When Na₃BiO₃ (I4̄3m) is calculated with r2SCAN, the ρ is 4.88 g/cm^3, the energy relative to the most stable decomposition products is -78 meV/atom and the atomization energy per atom is 3.57 eV atom⁻¹.
We ran r²SCAN+rVV10 on Ba₂AlH₇ (C2/c) and found that its V/N is 13.8 A^3/atom. Experimentally, it has a volume of 14.09 Å³/atom (diffraction).
We ran r²SCAN+rVV10 on GeSe (R3̄m) and found that its calculated energy gap is 0.10 eV. When GeSe (orthorhombic, Pnma) is measured, the band gap is 1.16 eV.
We ran r2SCAN on Ti2GaN (P63/mmc) and found that its ρ is 5.78 g/cm^3, its energy relative to the most stable decomposition products is -41 meV/atom, its atomization energy per atom is 5.57 eV atom⁻¹ and its density of states at the Fermi level is 0.41 per eV per atom. When Ti2GaN (P63/mmc) is measured, the density is 5.75 g/cm³ (hexagonal, from lattice parameters).
When B2 PdAl (Pm3̄m) is calculated with r2SCAN, the V/N is 14.2 A^3/atom.
We ran r²SCAN linear response on Fe3Si (Fm-3m) (transition: Curie) and found that its mean-field T_C from linear-response exchange parameters is 1592 K, its paramagnetic Curie temperature θ_p from linear-response theory is 1576 K and its magnon band width W_mag (linear-response method) is 793 meV.
When the (101) surface of ScCoSn (Pnma) is calculated with r2SCAN, the work function is 3.76 eV.
We ran r2SCAN on Mn₃CoSi (P2₁3) and found that its V/N is 12.4 A^3/atom.
When Ti₄GeN₃ (P6₃/mmc) (bands: pbesol) is calculated with PBEsol+Gutzwiller, the Gutzwiller mass enhancement m*/m is 1.07, the Sommerfeld constant per mole of formula units from the Gutzwiller method is 10.2 mJ/(mol K²) and the single-axis root-mean-square local moment of the most magnetic atom in the Gutzwiller approximation is 1.523 Bohr magnetons.
We ran r2SCAN on the Ni₂GeP(201) surface (Pbcm) (no spin) and found that its surface formation energy is 1.34 J m⁻².
When Fe₃Al₂B₂ (Cmmm) is calculated with r2SCAN, the V/N is 10.0 A^3/atom.
We ran r2SCAN on Mg₃Rh₅B₂ (P4/mbm) and found that its modulus of rigidity is 82 GPa and its Young's modulus of elasticity is 211 GPa.
When BaRh2Si9 (C2/c) is calculated with r2SCAN, the compression modulus is 119 GPa.
We ran r2SCAN on Ti₅VFe₄ (P4/mmm) and found that its compression modulus is 177 GPa.
When ScAl₃N₄ (Cm) is calculated with the RPA on the bulk modulus (on r²SCAN's orbitals), the random phase approximation (RPA) bulk modulus B is 182.6 GPa.
We ran HSE06 on Pb₈Te (R3̄m) and found that its calculated energy gap is 0.00 eV.